Calculated properties

Within r2SCAN, full-Heusler MnNi$_2$Sn is found to have a density of 8.86 g/cm³, an energy above competing phases of 10 meV/atom, a cohesive energy of 4.19 eV/atom and a states at Fermi level of 0.50 per eV per atom.
Hf2ZnAl5 in Pbam was studied in r2SCAN, where its density equals 7.01 g/cm³, its energy above competing phases equals 9 meV/atom, its cohesive energy equals 4.47 eV/atom and its states at Fermi level equals 0.28 per eV per atom.
δ-GaSe was studied in r2SCAN+D4, where its bulk modulus equals 31 GPa. As measured, GaSe (P-6m2) has a bulk modulus of 35.5 GPa (synchrotron X-ray diffraction in a diamond anvil cell).
Within HSE06, AgIn$_2$SbTe$_2$ in I$\bar{4}$m2, No. 119 is found to have a calculated band gap of 0.47 eV.
Within r2SCAN+rVV10, the (010) facet of Ag$_2$GeMgO$_4$ in Pc, No. 7 is found to have a semilocal ionisation energy of 5.67 eV and a semilocal electron affinity of 4.70 eV.
Within RPBE, the (110) surface of Sc11Co4In9 in Cmmm is found to have an adsorption energy of H by RPBE of -0.93 eV.
The (110) facet of C15 Ni$_2$Sc (treated as non-magnetic) was studied in r2SCAN, where its surface energy equals 2.12 J/m².
Within r2SCAN+rVV10, HgSb2 in P-3m1 is found to have an elongation of the equilibrium shape of 1, a flatness of the equilibrium shape of 1.07, a share of the equilibrium shape on its main form of face of 37 %, a mean surface energy of the equilibrium shape of 0.449 J/m², a formation energy of a 5 nm particle of 0.142 eV per atom and a sphericity of the equilibrium shape of 0.96.
Cd$_2$NbPd$_9$ in P4/mmm, No. 123 was studied in r2SCAN, where its magnetic moment equals 0.00 μB per atom.
Within HSE06, CdCu$_4$S$_8$Sn$_2$Zn in C2, No. 5 (elements: metals) is found to have an energy of the cheapest swap of two unlike atoms of 0.10 eV.
Al$_2$GeTe in P$\bar{4}$m2, No. 115 was studied in r2SCAN, where its density equals 3.95 g/cm³, its energy above competing phases equals 7 meV/atom and its cohesive energy equals 3.60 eV/atom.
Within r2SCANh, Mg7Hg8SnO16 in C2/m is found to have a density of 8.22 g/cm³ and an energy above competing phases of 66 meV/atom.